1. FeRuTi2O6 [R3]: PET-OMat-S (machine-learned potential) elastic constant C11 133.3 GPa, elastic constant C12 120.5 GPa, elastic constant C13 101.7 GPa, elastic constant C33 195.1 GPa, elastic constant C44 16.01 GPa
2. ordered MoSi1.5Ge0.5 [Amm2]: PBEsol density of states within about 0.2 eV of the Fermi level 0.097 states/eV per atom
3. InYN2 [P4/mmm], +1% biaxial strain in the (001) plane: PBEsol volume 13.7 Å³/atom
4. 2H-tungsten(IV) selenide, +3% uniaxial strain along [11-20], other dimensions held: CHGNet 0.3.0+D3(BJ) (machine-learned potential) (remark: without LO-TO splitting) highest zone-center phonon 259 cm-1 [experimental value: unstrained WSe2 (P63/mmc): highest zone-centre phonon 310 cm⁻¹ (resonant Raman scattering)]
5. B1 zinc monoxide: PBE static dielectric constant 30.3 [experimental value: ZnO (P63mc): static permittivity 8.75]
6. YSc3GaN5 [I4mm]: PBEsol volume 11.6 Å³/atom
7. CrMoC2 [P-3m1]: PBEsol formation energy -0.02 eV/atom
8. SrTi2HfO6 [R32]: SevenNet-0 (machine-learned potential) volume 11.8 Å³/atom